Q: What does HSE06+D3 give for Ag2ZnSiSe4 [I-4]?
A: The calculated band gap is 2.11 eV.

Q: What does r²SCAN give for NdCr₂Ge₂N [#123]?
A: The bulk modulus is 122 GPa.

Q: What does r²SCAN give for Zr₂N₂S [#164]?
A: The formation energy is -1.98 eV/atom.

Task: estimate the r2SCAN+rVV10 result for ordered Mg₀.₅Hg₀.₅SnAs₂ [#82].
Answer: net magnetic moment 0.00 μB/atom

Task: estimate the r2SCANh result for Sr3Zr4V(AsO4)8 [C2] (remark: the magnetic order is undecided).
Answer: largest atomic moment 2.36 μB and magnetisation 0.05 T

Task: estimate the a learned potential (on structures that it relaxed and DFT didn't) result for xenotime-type dysprosium arsenate (ion: O, by: vacancy, directions: 1) (remark: here with no correction for the supercell's size).
Answer: migration barrier for O by vacancies along the easiest path, by a learned potential 1.71 eV

Q: What does r²SCAN give for ordered Ta₀.₁₂₅Nb₀.₈₇₅SiO₄ [#121]?
A: The shear modulus is 85 GPa and the Young's modulus is 225 GPa.

Q: What does r²SCAN give for YNiIn [#189]?
A: The formation energy is -0.55 eV/atom.

Q: What does an estimate of Ce³⁺'s light (PBEsol ΔSCF and a learned potential's force constants, scaled to measurement) give for BaZrTeO₆ [#163]?
A: The estimated energy of Ce³⁺'s 5d-4f emission is 3.48 eV.

Q: What does r2SCAN+rVV10 give for K₂S₂ (potassium disulfide) [#189]?
A: The formation energy is -1.12 eV/atom.
In experiments on it, the formation enthalpy is -432 kJ/mol (powder, 298.15 K, National Bureau of Standards selected value from evaluated thermochemical measurements).

Q: What does r²SCAN give for Ti₃TaN₄ [#221]?
A: The net magnetic moment is 0.00 μB/atom.

Task: estimate the r2SCAN+rVV10 result for imiterite (Ag₂HgS₂).
Answer: bulk modulus 66 GPa

Task: estimate the r²SCAN result for Pt₃Si₂ [#63].
Answer: formation energy -0.67 eV/atom

Task: estimate the the study of adsorption in HSE06 (starting from r2SCAN+rVV10's structures) result for the (110) surface of chalcopyrite ZnSiP2 [I-42d].
Answer: adsorption energy of H by HSE06 -0.07 eV

Q: What does HSE06 give for Pb(SCN)₂ (lead dithiocyanate) [#15]?
A: The calculated band gap is 3.40 eV.

Task: estimate the PBEsol result for Pb₅Ti₅O₁₄(012) [#1].
Answer: surface energy 0.76 J/m2

Task: estimate the HSE06 result for ZnZr₆N₄ [#63].
Answer: calculated band gap 0.00 eV

Q: What does r²SCAN give for ordered Ta₀.₅Nb₀.₅Tc(211) [#225]?
A: The surface energy is 3.24 J/m2.

Q: What does r2SCAN+rVV10, against HSE06's band edges give for the Ca_{In} defect in ordered In₀.₁₂₅Ga₀.₈₇₅Sb [#216]?
A: The defect's donor level, below the conduction-band bottom is 0.45 eV, the defect's acceptor level, above the valence-band top is 0.16 eV and the defect's deepest level, from the nearer band edge is 0.16 eV.

Q: What does r²SCAN give for KNaO [#129]?
A: The bulk modulus is 43 GPa.

Task: estimate the r²SCAN result for Mg₂Ag₅Sn(112) [#123] (slab: large).
Answer: adsorption energy of H2O by r2SCAN -0.66 eV, adsorption energy of NH3 by r2SCAN -0.81 eV and adsorption energy of H2O less that of NH3 by r2SCAN 0.155 eV

Q: What does r²SCAN give for CoBe₃(101) [#139]?
A: The surface energy is 2.66 J/m2.

Task: estimate the r²SCAN result for tetragonal BaNi₂As₂ [#139].
Answer: shear modulus 29 GPa and Young's modulus 76 GPa

Q: What does r²SCAN give for C15 HfNi₂(311) (remark: on (311), N next to Hf, H to Hf and Ni)?
A: The barrier to splitting adsorbed NH3 in r2SCAN is 0.69 eV and the transition-state energy for splitting NH3 in r2SCAN is -0.748 eV.

Task: estimate the r2SCAN+U result for BaTiSi3O9 [P-6c2] (no spin).
Answer: volume 13.4 Å³/atom
When BaTiSi3O9 (P-6c2) is measured, the volume is 13.31 Å³/atom (diffraction).

Q: What does r²SCAN give for NdTa₃O₉ [#11]?
A: The volume is 12.9 Å³/atom.
In experiments on it, the volume is 12.79 Å³/atom (diffraction).

Task: estimate the r²SCAN result for MoNCl₃ (molybdenum nitride trichloride) [#2].
Answer: density 2.73 g/cm³, energy above competing phases 111 meV/atom and cohesive energy 3.72 eV/atom
In experiments on it, the density is 2.93 g/cm³ (X-ray density).

Q: What does HSE06 give for Cu₃FeS₄ [#121]?
A: The calculated band gap is 0.00 eV.

Task: estimate the the study of doping limits (r2SCAN, against HSE06's band edges) result for YInSe₃ [#141].
Answer: n-type doping limit below the conduction-band bottom -0.07 eV

Task: estimate the an optimally tuned hybrid with spin-orbit coupling result for LiAgF₂ [#166].
Answer: calculated band gap 4.57 eV

Task: estimate the r2SCAN+rVV10 result for Bi3InS6 [P21/m] (elements: metals).
Answer: energy of the cheapest swap of two unlike atoms -0.03 eV

Q: What does r²SCAN give for Y2PdIn [Fm-3m]?
A: The formation energy is -0.69 eV/atom.